Calculated properties

Measurements on W (bcc, Im-3m) at ambient pressure find a = 3.16 Å (pyrolytic deposit). According to RPBE, cubic W in Im-3m (constant negative pressure, P = −2 GPa) has an a-axis lattice constant of 3.203 angstrom.
According to LDA, wurtzite AlN alloyed with Mg and V at 25% and 12.5% of the cation sites, respectively (relaxed lattice parameters and positions (zero stress), one Al30Mg12V6N48 SQS, no configurational averaging) (remark: not checked against measurements) has a unit-cell parameter a of 3.162 angstrom and a cell length c of 4.977 angstrom.
At the r²SCAN+rVV10 level, wurtzite AlN doped with 25% Dy on the cation sites (relaxed lattice parameters and positions (zero stress), one Al36Dy12N48 SQS, no configurational averaging) (remark: not checked against measurements) shows a unit-cell parameter a of 3.281 angstrom and a cell length c of 5.135 angstrom.
At the r²SCAN+rVV10 level, rock-salt SrO (stress-free, space group Fm-3m, pseudocubic axes a ≤ b ≤ c) shows a cell parameter a of 5.142 angstrom, a cell length b of 5.142 angstrom, a unit-cell dimension c of 5.142 angstrom and a unit-cell volume per formula unit (V/Z) of 33.99 Å³.
Experiment gives WB (Cmcm) a = 3.135, b = 8.454, c = 3.066 Å (on the paper's own axes). At the RPBE level, CrB-type WB (with b the longest axis and c the shortest) shows an a-axis lattice constant of 3.193 angstrom, a b-axis length of 8.540 angstrom and a cell length c of 3.117 angstrom.
Measurements on MoB (Cmcm) find a = 3.142, b = 8.496, c = 3.072 Å (on the paper's own axes). According to PBEsol, beta-MoB in Cmcm has an a-axis lattice constant of 3.1323 angstrom, a b-axis length of 8.4578 angstrom and a cell length c of 3.0695 angstrom.
At the r2SCAN level, orthorhombic Lu3BC3 in Cmcm (axes labelled in order of increasing length, a to c) shows an a-axis lattice constant of 4.957 angstrom, a b-axis length of 4.981 angstrom and a cell length c of 15.669 angstrom.
According to HSE06, wurtzite-phase Al0.67Sc0.33N in which 2.08% vacancies on the cation sublattice are compensated by 2.08% vacancies on the nitrogen sublattice (relaxed lattice parameters and positions (zero stress), one Al31Sc16N47 SQS, no configurational averaging) has a unit-cell parameter a of 3.280 angstrom and a cell length c of 4.961 angstrom.
At the r2SCAN level, rhombohedral strontium nitride (Sr2N) in R-3m (remark: without dispersion, so weakly bound layers or chains may lie too far apart) shows an a_hex of 3.836 angstrom and a c (hexagonal axes) of 21.034 angstrom.
At the r2SCAN level, polar orthorhombic (Pca21) Hf0.5Zr0.5O2 with Ge on 6.25% of the cation sites (film orientation (111), +2% biaxial strain, Hf15Zr15Ge2O64 simulation cell, one quasi-random structure) (remark: not checked against measurements) shows a unit-cell parameter a of 5.354 angstrom, a b-axis length of 5.066 angstrom and a cell length c of 5.085 angstrom.
At the PBEsol level, polar o-Hf0.5Zr0.5O2 co-doped on the cation sublattice with Al (6.25%) and Ta (6.25%) (relaxed lattice parameters and positions (zero stress), one Hf14Zr14Al2Ta2O64 SQS, no configurational averaging) (remark: not checked against measurements) shows a unit-cell parameter a of 5.243 angstrom, a b-axis length of 4.996 angstrom and a cell length c of 5.032 angstrom.
According to r2SCAN, wurtzite GaN doped with 4.17% B on the cation sites (film orientation (0001), -2% biaxial strain, Ga46B2N48 simulation cell, one quasi-random structure) (remark: not checked against measurements) has a unit-cell parameter a of 3.094 angstrom and a cell length c of 5.193 angstrom.
According to r²SCAN+rVV10, wurtzite Al0.75Sc0.25N doped with Hf (18.8% of cation sites), charge-compensated by cation vacancies (6.25% of cation sites) (relaxed lattice parameters and positions (zero stress), one Al24Sc12Hf9N48 SQS, no configurational averaging) (remark: not checked against measurements) has a unit-cell parameter a of 3.425 angstrom and a cell length c of 4.618 angstrom.
According to LDA, Hf0.75Zr0.25O2 in the polar orthorhombic phase (space group Pca2_1, No. 29) with uncompensated V_O on 3.12% of O sites (relaxed lattice parameters and positions (zero stress), one Hf24Zr8O62 SQS, no configurational averaging) (remark: not checked against measurements) has a unit-cell parameter a of 5.190 angstrom, a b-axis length of 4.987 angstrom and a cell length c of 4.985 angstrom.
At the r2SCAN level, tetragonal lutetium palladium silicide (LuPd2Si2) in I4/mmm shows an a-axis lattice constant of 4.0733 angstrom and a cell length c of 9.9464 angstrom.
At the PBEsol level, wz-Al0.75Sc0.25N with O impurities on 6.25% of anion lattice sites, compensated by vacancies on 2.08% of cation lattice sites (film orientation (0001), -2% biaxial strain, Al35Sc12N45O3 simulation cell, one quasi-random structure) (remark: not checked against measurements) shows a unit-cell parameter a of 3.163 angstrom and a cell length c of 5.092 angstrom.